First-principles data

LiPt₂Sn(101̄0) surface (P6₃/mmc), film thickness 7.8 Å; r²SCAN+SOC; theoretical bandgap energy: 0.00 eV
ZrSi2O6 (C222); HSE03; theoretical bandgap energy: 6.45 eV
Y₂Pd₂Pb(100) surface (P4/mbm), film thickness 11.6 Å; r²SCAN; theoretical bandgap energy: 0.00 eV
Fe₃CoPtNi(010) surface (Amm2), film thickness 3.7 Å; r²SCAN; theoretical bandgap energy: 0.00 eV
YCN (C2/m), (010) surface, 3.7 Å film; GGA-PBEsol; theoretical bandgap energy: 0.00 eV
Ca₂ZnN₂(110) surface (I4/mmm), film thickness 10.0 Å; HSE06; theoretical bandgap energy: 1.87 eV; vs lab value: bulk Ca2ZnN2 (crystalline Ca2ZnN2, I4/mmm): band gap 1.6 eV (powder)
Ti₂Pt₂GeSi (R3m); GGA-PBEsol; theoretical bandgap energy: 0.90 eV
Li₅In₄, (0001) surface slab, parent-cubic {111} orientation, thickness of about 9 Å, with replacement of the outermost lithium by zinc; WC+SOC; theoretical bandgap energy: 0.00 eV
FeB-type zirconium monosilicide(100) surface, film thickness 10.4 Å; GGA-PBE; theoretical bandgap energy: 0.00 eV; vs lab value: bulk ZrSi (B27, Pnma): band gap 0 eV (metallic, no gap)
4H-cadmium diiodide, two-dimensional structure, 3 ML; HSE06@PBE; theoretical bandgap energy: 3.09 eV; vs lab value: bulk CdI2 (P63mc): band gap 3.47 eV (an indirect gap, at an unstated temperature, from the absorption edge)
TiSnSi₈C₁₀ (R3m); GGA-PBEsol; theoretical bandgap energy: 0.00 eV
Na₂CdCl₄(010) surface (Pbam), film thickness 5.9 Å; HSE06@PBE; theoretical bandgap energy: 5.34 eV